Simulation summary

Within DFT-r2SCAN, AgZn<sub>2</sub>AlSe<sub>4</sub> [I-42m] is found to have a magnetic moment of 0.00 μ_B/atom.
The (110) face of MoPt<sub>2</sub> [Immm] was studied in DFT-r2SCAN, where its surface energy σ equals 2.14 J m-2.
Within DFT-r2SCAN, a neutral vacant Se site (Va<sub>Se</sub>) in K<sub>2</sub>Y<sub>4</sub>Cu<sub>4</sub>Se<sub>9</sub> [C2/m] (Se-rich) is found to have a ΔE<sub>f</sub> of 3.56 eV.
ZrF4 [P21/c] was studied in DFT-r2SCAN, where its atomic volume equals 12.0 Å³ per atom. Experiment gives ZrF4 (P42/m) a volume of 12.04 Å³/atom (293 K, diffraction).
Within r²SCANh, tilasite (CaMg(AsO<sub>4</sub>)F) is found to have a magnetic moment of 0.00 μ_B/atom.
Within DFT-r2SCAN, La6Fe9Al4As [I4/mcm] (remark: the magnetic order is undecided) is found to have a maximum on-site magnetic moment of 2.75 Bohr magnetons, a saturation magnetization of 0.00 T, a magnitude of the spin polarization at the Fermi level of 0.00 % and an energetic preference for ferromagnetism over the lowest-lying alternative ordering of -2 meV per magnetic atom.
Within the study of a defect (r²SCAN+rVV10, against HSE06's band edges), P in an interstitial position (P<sub>i</sub>) in CsBiHgSe<sub>3</sub> [Cmcm] is found to have a formation energy of the defect with the Fermi level at mid-gap, under growth conditions that favour it of 1.52 eV and an energy to form the interstitial from its elemental reservoir at a mid-gap Fermi level of 1.52 eV.
Within G₀W₀@r²SCAN, InSiTe<sub>3</sub> [P-31m] is found to have a calculated E<sub>g</sub>^G₀W₀ of 1.07 eV.
Within DFT-r2SCAN, the (101) face of tetragonal scheelite BiVO<sub>4</sub> is found to have an ionization potential (IP) of 6.29 eV.
HfNb<sub>2</sub>C<sub>2</sub> [R-3m] was studied in r²SCAN+rVV10, where its mass per unit volume equals 9.64 g/cc, its E<sub>hull</sub> (compound itself excluded from the hull) equals 7 meV/atom, its E<sub>coh</sub> equals 7.94 eV/atom and its electronic density of states at the Fermi level N(E<sub>F</sub>) equals 0.22 per eV per atom.
Ti<sub>2</sub>NF<sub>2</sub> [P-3m1] was studied in DFT-r2SCAN, where its magnetic moment equals 0.00 μ_B/atom.
Within r²SCAN+rVV10, Nb3Ag2 [I4/mmm] is found to have a mass per unit volume of 9.40 g/cc, an E<sub>hull</sub> (compound itself excluded from the hull) of 109 meV/atom, an E<sub>coh</sub> of 5.22 eV/atom and an electronic density of states at the Fermi level N(E<sub>F</sub>) of 0.65 per eV per atom.
Bi on the Zr site (Bi<sub>Zr</sub>) in PbZrO<sub>3</sub> [Pbam] was studied in the study of a defect (r²SCAN, against HSE06's band edges), where its formation energy of the defect with the Fermi level at mid-gap, under growth conditions that favour it equals 0.39 eV.
Mg<sub>7</sub>Sn(CO<sub>3</sub>)<sub>8</sub> [R-3] (no spin) was studied in r²SCAN+U, where its mass per unit volume equals 3.24 g/cc.
Within DFT-r2SCAN, U<sub>2</sub>IrC<sub>2</sub> [I4/mmm] is found to have a mass per unit volume of 15.04 g/cc, an E<sub>hull</sub> (compound itself excluded from the hull) of -32 meV/atom, an E<sub>coh</sub> of 7.12 eV/atom and an electronic density of states at the Fermi level N(E<sub>F</sub>) of 0.67 per eV per atom.
Within DFT-HSE06, AgC3ON3 [Pbca] is found to have a calculated minimum direct band gap of 3.02 eV and a bandgap calculated with spin–orbit coupling (SOC) of 2.99 eV.
Within r²SCANh, Mg16Sn15GeP32 [I-4] is found to have a magnetic moment of 0.00 μ_B/atom.
GaSn2Bi [R3m] was studied in DFT-r2SCAN, where its atomic volume equals 33.9 Å³ per atom.
The (100) face of GdAl<sub>4</sub> [Imma] was studied in DFT-r2SCAN, where its work function φ equals 3.91 eV.
Within revTPSS, MnNi<sub>5</sub> [Cmmm] is found to have a maximum on-site magnetic moment of 3.14 Bohr magnetons, a saturation magnetization of 1.15 T, a magnitude of the spin polarization at the Fermi level of 31 % and an energetic preference for ferromagnetism over the lowest-lying alternative ordering of 31 meV per magnetic atom.
La8 O26 Pb1 Si6 Sr1 [P3, #143] was studied in DFT-r2SCAN, where its mass per unit volume equals 5.57 g/cc, its E<sub>hull</sub> (compound itself excluded from the hull) equals 0 meV/atom and its E<sub>coh</sub> equals 6.74 eV/atom.
The (110) face of Y<sub>6</sub>Bi<sub>17</sub>NiO<sub>36</sub> [P1] was studied in DFT-r2SCAN (remark: perhaps lowered by a distortion), where its surface energy σ equals 0.46 J m-2.
Within r²SCAN+rVV10, against HSE06's band edges, the Cd self-interstitial (Cd<sub>i</sub>) in CuCd<sub>2</sub>GaSe<sub>4</sub> [I-42m] is found to have a depth of the deepest CTL from the closest band edge of 0.22 eV.
Within DFT-r2SCAN, Er<sub>2</sub>Ni<sub>12</sub>Ge<sub>7</sub> [P-6] is found to have a compression modulus of 163 GPa.
Within DFT-r2SCAN, BiTh2N2 [I4/mmm] is found to have an atomic volume of 23.4 Å³ per atom. Measurements on BiTh2N2 (I4/mmm) find a volume of 22.62 Å³/atom (diffraction).
The (10-1) face of Zr<sub>4</sub>Ru<sub>2</sub>In<sub>5</sub> [P2/m] was studied in DFT-r2SCAN, where its work function φ equals 4.51 eV.
AgCdGaTe<sub>3</sub> [C222<sub>1</sub>] was studied in DFT-HSE06, where its calculated minimum direct band gap equals 1.29 eV.
chalcopyrite ZnGeAs<sub>2</sub> [I-42d] was studied in DFT-HSE06, where its calculated minimum direct band gap equals 1.02 eV and its bandgap calculated with spin–orbit coupling (SOC) equals 0.93 eV. As measured, ZnGeAs2 (I-42d) has a band gap of 1.15 eV (chalcopyrite, 300 K) and a band gap of 1.15 eV.
The (211) face of LuRu [Pm-3m] was studied in DFT-r2SCAN, where its surface energy σ equals 2.03 J m-2.
Within DFT-r2SCAN, the (11-20) face of LaMg<sub>4</sub>Cu [P-62m] is found to have a H adsorption energy (r2SCAN) of -0.82 eV, a S adsorption energy (r2SCAN) of -3.42 eV and a r2SCAN-calculated ΔΔE_ads(H − S) of 2.60 eV.
Within DFT-r2SCAN, ThTaN3 [Pnma] is found to have a mass per unit volume of 11.54 g/cc, an E<sub>hull</sub> (compound itself excluded from the hull) of -174 meV/atom and an E<sub>coh</sub> of 7.36 eV/atom.
Within r²SCANh, PbHg7Zn8S16 [P1] is found to have a bandgap calculated with spin–orbit coupling (SOC) of 1.44 eV, a mass per unit volume of 6.00 g/cc and an E<sub>hull</sub> (compound itself excluded from the hull) of 76 meV/atom.